Calculated properties

[MACE-MPA-0+D3(BJ) (machine-learned potential)] orthorhombic Mg₂ZnCdPt₂O₈ (No. 44): cell volume per atom = 11.7 Å³/atom
[GGA-PBEsol] cubic TiAuZnAl (No. 216): cell volume per atom = 15.5 Å³/atom
[r²SCAN] tetragonal La₂CdCu (No. 123): cell volume per atom = 27.1 Å³/atom
[r²SCAN] La3Au3SbAs2H3 (R3): cell volume per atom = 19.6 Å³/atom
[HSE] Fe4HfSi3 (P4/mmm), -2% biaxial strain in the (001) plane: cell volume per atom = 10.9 Å³/atom
[PET-OMat-S (machine-learned potential)] monoclinic Na₂ZnSnSTe₃ (No. 8): cell volume per atom = 33.9 Å³/atom
[HSE] Ba2LuZrO6 (C2/m): cell volume per atom = 15.5 Å³/atom
[r²SCAN+rVV10] rhombohedral Ge₆SiC (No. 160), -1% uniaxial strain along [0001]: cell volume per atom = 19.4 Å³/atom
[GGA-PBEsol] trigonal SrZrAg₂Zn₂ (No. 164): cell volume per atom = 21.3 Å³/atom
[rVV10] triclinic Hg₃As₂Br₂ (No. 2): cell volume per atom = 31.0 Å³/atom
[SevenNet-l3i5 (machine-learned potential)] IrPtO4 (Cmmm): cell volume per atom = 11.4 Å³/atom
[BEEF-vdW] hexagonal Fe₃Sn₂Pb (No. 187): cell volume per atom = 19.5 Å³/atom
[SOGGA] cubic barium disilicide (No. 212), -2.4% biaxial strain in the (001) plane: cell volume per atom = 23.7 Å³/atom [measured: unstrained BaSi2 (P-3m1): volume = 25.20 Å³/atom (diffraction)]
[GGA-PBEsol] double perovskite Ba₂HoSbO₆ (remark: not the ground state): cell volume per atom = 14.8 Å³/atom
[r²SCAN+D3(BJ)] BaZnSi (P-6m2): cell volume per atom = 26.2 Å³/atom [measured: BaZnSi (P63/mmc): volume = 26.90 Å³/atom (diffraction)]
[DFT-LDA] orthorhombic gold difluoride (No. 64): cell volume per atom = 14.0 Å³/atom